GaAl₅O₉ in C2/m, no. 12
functional: HSE
theoretical band gap: 5.99 eV

Hf4ZnC2Bi2 in R3m
functional: r²SCAN
theoretical band gap: 0.00 eV

SrNbCN in P4/nmm
functional: r²SCAN
theoretical band gap: 0.00 eV

Pd₄AsS₇ in P2₁, no. 4
functional: r²SCAN
theoretical band gap: 0.00 eV

ordered Sr₀.₅Ca₀.₅CO₃ in R3̄, no. 148
functional: r²SCAN
theoretical band gap: 5.69 eV

GeSi₂Te₄S₂ in I4̄2d, no. 122
functional: r²SCAN
theoretical band gap: 1.45 eV

Rh₇Au₅Be₁₀ in Amm2, no. 38
functional: HSE
theoretical band gap: 0.00 eV

Zn₃V₂O₈ in P2₁/c, no. 14
functional: GW (G0W0@r2SCAN)
theoretical band gap: 5.31 eV
measured: Zn3V2O8 (Cmce): band gap 2.96 eV (powder, UV-vis absorption edge with integrating sphere)